BaSnO2S [P4/mmm], at a pressure of 3 GPa by DFT (LDA) => volume 17.1 Å³/atom
HfSe2, freestanding sheet, uniaxial strain of +0.8% in the sheet plane, transverse to the shortest primitive vector by DFT (LDA) => energy relative to the unstrained cell 0.514 meV/atom, uniaxial stress, positive in tension 0.575 N/m
Cs2NaCoF6 [Fm-3m], -1% uniaxial strain parallel to [111] by DFT-PBE => spin polarisation near the Fermi level -100 %, largest spin moment on one atom 3.009 μB
CoFe3 [P4/mmm] by DFT-PBEsol => volume 11.0 Å³/atom
cubic SrRuO3 [Pm-3m] by DFT-PBEsol (remark: not the ground state; doubtful) => magnetic moment 0.31 μB/atom [experiment: SrRuO3 (orthorhombic perovskite, Pnma): saturation moment per atom 0.28 μB]
In2GaSb3 [P3m1] by DFT-PBEsol (remark: doubtful) => density of states within about 0.2 eV of the Fermi level 0.030 states/eV per atom
AlSe, freestanding sheet, +0.75% uniaxial strain along the shortest lattice vector by GLLB-SC => hole mass (harmonic mean over directions) 0.788 m_e
CdHgTe2 [P3m1], -1% uniaxial strain along [11-20] by PBEsol+D3 (remark: without LO-TO splitting) => highest zone-center phonon 162 cm-1
PbSe, freestanding sheet by DFT-PBE => lowest optical phonon at the zone centre (negative if imaginary) 33.00 cm⁻¹
CoNiTi2O6 [R3], +2.4% uniaxial strain along [0001] by DFT-r2SCAN (remark: not the ground state) => mean transverse strain -0.560 %
ordered HfS1.5Se0.5 [Cm] by PBE+D3(BJ) => volume 22.1 Å³/atom
PbCd2SSe2 [P-3m1], +3.6% (0001) biaxial strain by DFT-PBE => lowest optical phonon at the zone centre (negative if imaginary) -65.93 cm⁻¹
Mg2CdZnO4 [P4/mmm] by DFT-PBEsol => shear modulus (Hill average) 80.34 GPa, Young's modulus (Hill average) 206.5 GPa, elastic constant C11 253.6 GPa, elastic constant C12 115.4 GPa, elastic constant C13 112.4 GPa
Y3CdAlS7 [P63], +0.75% (0001) biaxial strain by DFT-PBEsol => strain normal to the (0001) plane -0.729 %
ordered SnS0.75Se1.25 [P3m1] by DFT (LDA) => lowest optical phonon at the zone centre (negative if imaginary) -38.80 cm⁻¹
SrCaPI [Pmm2] by MACE-MPA-0 (machine-learned potential) => bulk modulus 30 GPa
ordered Ge0.5Si0.5P [Cm], +1.5% (010) biaxial strain by PET-OMat-S (machine-learned potential) => energy relative to the unstrained cell 4.119 meV/atom, mean in-plane stress, positive in tension 2.542 GPa
C1b MnAuSb by revPBE (remark: not the ground state) => density of states within about 0.2 eV of the Fermi level 0.426 states/eV per atom, mean Fermi velocity 4.576 10⁵ m/s, spin polarisation near the Fermi level -30.92 %, largest spin moment on one atom 4.294 μB [experiment: ordered moment 4.2 μB (for Mn)]
ordered Ta0.75Nb0.25C [P4/mmm] by WC => density of states within about 0.2 eV of the Fermi level 0.337 states/eV per atom
Hf2TiN3 [Immm] by DFT-PBEsol => density of states within about 0.2 eV of the Fermi level 0.376 states/eV per atom
ordered ZnSe0.25Te0.75 [Pmm2] by PET-OMAD-S+D3(BJ) (machine-learned potential) => formation energy -0.37 eV/atom
CaPbSn2O6 [Pmm2], cell parameters taken from CaPbZr2O6 by mBJ => electron effective mass 0.30 m_e
wurtzite CdTe [P63mc] by DFT-PBEsol => shear modulus (Hill average) 13.72 GPa, Young's modulus (Hill average) 37.01 GPa, elastic constant C11 59.98 GPa, elastic constant C12 33.66 GPa, elastic constant C13 27.50 GPa [experiment: CdTe (F-43m): shear modulus 14 GPa (polycrystal, 298 K), Young's modulus 35.9 GPa (ceramic, 298 K, hot pressed)]
CsCl [Pm-3m], cell parameters taken from CsBr by HSE06@PBE => calculated band gap 5.94 eV [experiment: unstrained CsCl (Pm-3m): band gap 8.3 eV]